First-principles data

Task: estimate the DFT-LDA result for a neutral interstitial N atom (N_i) in CaCu7O12 in Im-3, No. 204 (supercell of 40 atoms).
Answer: density of states within about 0.4 eV of the Fermi level 0.470 states/eV per atom

Q: What does r2SCAN meta-GGA give for Heusler TiCo2Al in Fm-3m, No. 225?
A: The density of states within about 0.4 eV of the Fermi level is 0.347 states/eV per atom and the largest spin moment on one atom is 0.818 μB.
Experiment gives it an ordered moment of 0.35 μB (for Co).

Task: estimate the r2SCAN meta-GGA result for CaCu2Ga3 in P6/mmm.
Answer: density of states within about 0.4 eV of the Fermi level 0.242 states/eV per atom

Task: estimate the DFT (PBEsol) result for Pb substituting for Ta (site 1 of 2) in HfTa2MoC3 in R3m (1 in 8).
Answer: density of states within about 0.4 eV of the Fermi level 0.271 states/eV per atom

Task: estimate the r2SCAN meta-GGA result for a neutral Ni-site vacancy (V_Ni) (next to 2 Au and 10 Ni) in Ni8Au in I4/mmm, No. 139 (supercell of 27 atoms).
Answer: density of states within about 0.4 eV of the Fermi level 1.090 states/eV per atom, spin polarisation near the Fermi level -73.16 %, net spin moment of the cell 17.42 μB and largest spin moment on one atom 0.867 μB

Task: estimate the HISS result for a Cd atom occupying a vanadium lattice site (Cd_V) in VPd3 in Pm-3m, No. 221 (1/8 substitution).
Answer: density of states within about 0.4 eV of the Fermi level 0.479 states/eV per atom, spin polarisation near the Fermi level -24.51 % and largest spin moment on one atom 2.503 μB

Q: What does r2SCAN+rVV10 give for Zn substituting for Ni in Ni3CuS8 in R-3 (1 in 6) (remark: doubtful: the cells may be in different spin or electronic states, so their differences needn't come from the stated change)?
A: The density of states within about 0.4 eV of the Fermi level is 0.271 states/eV per atom.

Q: What does r2SCAN+SOC give for a neutral Nb-on-Ru antisite (Nb_Ru) in NbRuPt2 in P4/mmm, No. 123 (supercell of 32 atoms)?
A: The density of states within about 0.4 eV of the Fermi level is 0.597 states/eV per atom.

Task: estimate the HISS result for a neutral Ag vacancy (9-fold site) in Mg6YAg4 in P-6m2 (33-atom cell).
Answer: density of states within about 0.4 eV of the Fermi level 0.350 states/eV per atom

Task: estimate the HSE06 hybrid DFT result for a neutral N-site vacancy (V_N) in Ti3AlN2 MAX phase (supercell of 48 atoms).
Answer: density of states within about 0.4 eV of the Fermi level 0.348 states/eV per atom

Q: What does r2SCAN meta-GGA give for an In atom occupying an Au lattice site (In_Au) (site 4 of 5) in Sr4Au5Ge3 in Cm, No. 8 (1/15 substitution)?
A: The density of states within about 0.4 eV of the Fermi level is 0.320 states/eV per atom.

Q: What does r2SCAN meta-GGA give for a neutral interstitial H atom (H_i) in Sc8C3N in R-3m, No. 166 (supercell of 48 atoms)?
A: The density of states within about 0.4 eV of the Fermi level is 0.563 states/eV per atom.

Q: What does OFR2 give for a neutral Mg vacancy (next to 12 Mg) in Mg7Al in I4/mmm (40-atom cell)?
A: The density of states within about 0.4 eV of the Fermi level is 0.449 states/eV per atom.

Task: estimate the DFT-LDA result for a neutral Ti-site vacancy (V_Ti) (site 3 of 3) in TiCu2Al in P4mm, No. 99 (supercell of 48 atoms).
Answer: density of states within about 0.4 eV of the Fermi level 0.568 states/eV per atom

Q: What does HSE06 hybrid DFT give for a neutral Ti vacancy (next to 8 Al and 4 Ti) in Ti3AgAl4 in P2/m (32-atom cell)?
A: The density of states within about 0.4 eV of the Fermi level is 0.500 states/eV per atom.

Task: estimate the vdW-DF2 result for CoPtGe2 in P2_1/m, No. 11.
Answer: density of states within about 0.4 eV of the Fermi level 0.337 states/eV per atom

Task: estimate the rev-vdW-DF2 result for a neutral La-site vacancy (V_La) (site 1 of 5) in La14YAl in P4/mmm, No. 123 (supercell of 32 atoms).
Answer: density of states within about 0.4 eV of the Fermi level 1.412 states/eV per atom

Task: estimate the HSE06 hybrid DFT result for As substituting for Ge in La4GeTe3 in Cmmm (1 in 4).
Answer: density of states within about 0.4 eV of the Fermi level 0.380 states/eV per atom

Task: estimate the r2SCAN+D3(BJ) result for Pt5Se7STe2 in P-1, No. 2 (dopants far apart).
Answer: density of states within about 0.4 eV of the Fermi level 0.236 states/eV per atom and interaction energy of the pair (negative for attraction) -0.009 eV

Task: estimate the DFT (PBEsol) result for a Pb atom occupying a Mg lattice site (Pb_Mg) in MgRu2Al3 in P4/mmm, No. 123 (1/9 substitution).
Answer: density of states within about 0.4 eV of the Fermi level 0.277 states/eV per atom

Q: What does HSE06 hybrid DFT give for Sc2HfIn in P4/mmm, No. 123?
A: The density of states within about 0.4 eV of the Fermi level is 0.745 states/eV per atom.

Task: estimate the optB88-vdW result for In3GaS4Te2 in Cm, No. 8.
Answer: density of states within about 0.4 eV of the Fermi level 0.096 states/eV per atom

Task: estimate the r2SCAN-L result for CoNb3S6 in P6_322, No. 182.
Answer: density of states within about 0.4 eV of the Fermi level 0.477 states/eV per atom

Q: What does DFT-LDA give for PdSn2 in Fm-3m, No. 225 (remark: doubtful)?
A: The density of states within about 0.4 eV of the Fermi level is 0.396 states/eV per atom.